Computed values

1. W$_{2}$InGaO$_{8}$ (space group Imm2, no. 44): HISS (remark: doubtful: the run may have ended in a false, metastable or unconverged electronic or spin state) calculated band gap E$_{g}$ 0.00 eV
2. TaNb$_{2}$Ru$_{6}$Pt$_{3}$ (space group C2/m, no. 12): r2SCAN+SOC calculated band gap E$_{g}$ 0.00 eV
3. Sn$_{2}$Ge$_{2}$STe$_{3}$ (space group R3m, no. 160), (0001) biaxial strain, ε = +3%: PBE0 calculated band gap E$_{g}$ 1.31 eV
4. MgAs2 (space group I4122), +5.4% shear strain between [110] and [001]: HSE06 calculated band gap E$_{g}$ 1.47 eV
5. Ca$_{3}$SnSe$_{4}$ (space group P4/mmm, no. 123), (001) biaxial strain, ε = -0.8%: HSE06 calculated band gap E$_{g}$ 0.66 eV
6. Sn4STe3 (space group C2/m), on the lattice of Pb4STe3: LDA (remark: doubtful: the gap is so narrow that the bands may be crossed or inverted) calculated band gap E$_{g}$ 0.10 eV
7. Hf$_{2}$Ta$_{2}$CN$_{3}$ (space group P3m1, no. 156): HISS calculated band gap E$_{g}$ 0.00 eV
8. PdInNiSn$_{2}$ (space group P3m1, no. 156), constrained to the PdAuNiSn$_{2}$ lattice: HISS calculated band gap E$_{g}$ 0.00 eV
9. L12 MnNi3 (space group Pm-3m), +2% uniaxial strain along [001], other dimensions held: r2SCAN+rVV10 calculated band gap E$_{g}$ 0.00 eV [experimental value: unstrained MnNi3 (ordered fcc, Pm-3m): band gap = 0 eV (metallic, no gap)]
10. BS (space group P$\bar{3}$m1, no. 164): r²SCAN calculated band gap E$_{g}$ 2.45 eV [experimental value: BS (rhombohedral (r-BS), R-3m): optical gap = 3.1 eV (powder, absorption onset at 400 nm, p-type, UV-vis absorption)]
11. GaVO4 (space group I41/amd), at 6 GPa: rev-vdW-DF2 calculated band gap E$_{g}$ 2.47 eV
12. LiTiNO (space group P$\bar{6}$m2, no. 187): DD-RSH-CAM calculated band gap E$_{g}$ 2.09 eV
13. B$_{3}$N$_{2}$As (space group C222, no. 21): evGW@r2SCAN calculated band gap E$_{g}$ 1.98 eV
14. W7Ge (space group Pm-3): HSE06 calculated band gap E$_{g}$ 0.00 eV
15. Sr4SbBiO (space group I4mm): DD-r2SCANH calculated band gap E$_{g}$ 1.95 eV
16. CoRh$_{3}$Se$_{8}$ (space group R$\bar{3}$m, no. 166): HSE03 calculated band gap E$_{g}$ 0.00 eV
17. K2CdSiSe4 (space group I-42m): HSEsol calculated band gap E$_{g}$ 1.78 eV
18. rocksalt ZrC, uniaxially strained by -2% along [111]: HSEsol calculated band gap E$_{g}$ 0.00 eV
19. Zr$_{8}$FeNiCo$_{2}$ (space group P422, no. 89): r2SCAN+rVV10 calculated band gap E$_{g}$ 0.00 eV
20. zinc-blende BeS (space group F-43m): DD-r2SCANH calculated band gap E$_{g}$ 4.69 eV [experimental value: band gap = 5.5 eV]
21. Ti3AlC (space group Pm-3m), -1.2% biaxial strain in the (001) plane: WC calculated band gap E$_{g}$ 0.00 eV
22. Pd$_{2}$CuAl (space group Fmmm, no. 69): r²SCAN calculated band gap E$_{g}$ 0.00 eV
23. NbN (space group P$\bar{6}$2m, no. 189): PBEsol calculated band gap E$_{g}$ 0.00 eV [experimental value: NbN (Fm-3m): band gap = 0 eV (a metal, no gap)]
24. BSi$_{2}$P (space group I$\bar{4}$2d, no. 122): HSE06 calculated band gap E$_{g}$ 1.03 eV
25. Au$_{2}$AgNiIn$_{2}$ (space group C2, no. 5), (010) biaxial strain, ε = +3%: HSE06 (remark: doubtful: it relaxed to a cell whose proportions differ from the given one's by over 8%) calculated band gap E$_{g}$ 0.00 eV
26. CaGaSi (space group Pmmm), on the lattice of SrGaSi: HSE12+SOC calculated band gap E$_{g}$ 0.00 eV [experimental value: unstrained CaGaSi (phase not stated): band gap = 0 eV (a metal, no gap)]
27. Ti$_{2}$Ru$_{4}$IrAl$_{3}$ (space group P4mm, no. 99): HSE06 calculated band gap E$_{g}$ 0.00 eV
28. GaAlS$_{2}$Se (space group Cm, no. 8), uniaxially strained by +1.2% along [010]: GW (G0W0 from HSE06) calculated band gap E$_{g}$ 3.60 eV
29. TiMnTe$_{4}$ (space group P$\bar{3}$m1, no. 164), [11$\bar{2}$0]–[0001] shear strain: +1.5%: HSE03 calculated band gap E$_{g}$ 0.00 eV
30. BaGaNbO$_{5}$ (space group C2/c, no. 15): r²SCAN calculated band gap E$_{g}$ 3.42 eV
31. VTaGe$_{4}$ (space group C2/m, no. 12): r²SCAN calculated band gap E$_{g}$ 0.00 eV
32. TlCu$_{3}$O$_{2}$ (space group P2, no. 3): mTASK calculated band gap E$_{g}$ 0.58 eV